DFT results

* In<sub>4</sub>AsPSb<sub>2</sub> (space group Pm, no. 6): DFT-r2SCAN (remark: doubtful: it includes the strain energy of another functional's geometry) formation energy -0.3 eV/atom
* InHfBaSi<sub>2</sub> (space group Cmmm, no. 65): revTPSS (remark: doubtful: it includes the strain energy of another functional's geometry) formation energy -0.3 eV/atom
* Bi<sub>2</sub>NiCoCa (space group I-4m2, no. 119): DFT-PBEsol formation energy -0.1 eV/atom
* ZrHfGe<sub>2</sub>O<sub>8</sub> (space group I-4m2, no. 119): DFT-r2SCAN formation energy -2.8 eV/atom
* ZnCa<sub>5</sub>O<sub>6</sub> (space group Amm2, no. 38): DFT-r2SCAN formation energy -2.8 eV/atom
* BiRuO3 (space group R3m): SevenNet-0 (machine-learned potential) (remark: doubtful: it relaxed to a cell whose proportions differ from the given one's by over 8%) formation energy -0.9 eV/atom
* YNi5 (space group P6/mmm): r2SCAN+rVV10 (remark: doubtful: it includes the strain energy of another functional's geometry) formation energy -0.3 eV/atom; vs experimental value: formation enthalpy -204.6 kJ/mol (298 K, experimental value quoted from Pasturel et al.)
* Hf<sub>2</sub>Ti<sub>4</sub>CN (space group P-3m1, no. 164): PET-OMat-S (machine-learned potential) formation energy -0.7 eV/atom